Simulation summary

| Compound | Space group | Case | Method | Remark | Highest-frequency Γ mode without LO–TO splitting [cm-1] | expt. |
|---|---|---|---|---|---|---|
| Zr2Rh6B | Fm-3m | - | DFT (PBEsol) | without LO-TO splitting | 629 | - |
| WNi2Al3 | P4/mmm, no. 123 | - | DFT (PBEsol) | without LO-TO splitting | 349 | - |
| In2Ga2Se3Te | Cm | +1% biaxial strain in the (100) plane | HSE06+D3(BJ) | without LO-TO splitting | 291 | - |
| Ti2CoPb | F-43m | - | EAM (force field) | without LO-TO splitting | 204 | - |
| MgBiSbF12 | P1, no. 1 | biaxially strained by -1.5% in the (001) plane | r²SCAN+D3(BJ) | without LO-TO splitting | 695 | - |
| Cu2InAlO4 | C2/m | - | PET-OMAD-S (machine-learned potential) | without LO-TO splitting | 696 | - |
| ordered InP0.6As0.2Sb0.2 | R3m, no. 160 | - | DFT (PBEsol) | without LO-TO splitting | 313 | - |
| NOF (nitrosyl fluoride) | P212121, no. 19 | P = 3 GPa | rVV10 | doubtful: the cells may differ in a second way, such as a distortion that only some of them made, so their differences needn't come from the stated change; without LO-TO splitting | 2050 | - |
| CaMg2P2 | P-3m1, no. 164 | - | r2SCAN meta-GGA | without LO-TO splitting | 330 | - |
| Li2O | Pnma | +1% uniaxial strain along [010], other dimensions held | r2SCAN meta-GGA | without LO-TO splitting | 681 | unstrained Li2O (antifluorite, Fm-3m): highest zone-centre phonon = 520 cm⁻¹ (powder, Raman spectroscopy) |
| CaMgZn2Al | I-4m2, no. 119 | biaxially strained by +0.75% in the (001) plane | r2SCAN meta-GGA | without LO-TO splitting | 267 | - |
| SnSe2 (tin diselenide) | R-3m, no. 166 | P = 1.5 GPa | vdW-DF-cx | without LO-TO splitting | 242 | - |
| CaZn2P2 | P-3m1, no. 164 | uniaxial strain ε = +1.5% along [11-20] | r2SCAN meta-GGA | without LO-TO splitting | 302 | - |
| B2NP | R3m, no. 160 | - | r2SCAN meta-GGA | without LO-TO splitting | 1090 | - |
| fluorite-type PtSn2 | - | - | optB88-vdW | without LO-TO splitting | 129 | - |
| NaLa2C3O9F | P-6m2 | - | SevenNet-l3i5 (machine-learned potential) | without LO-TO splitting | 1460 | - |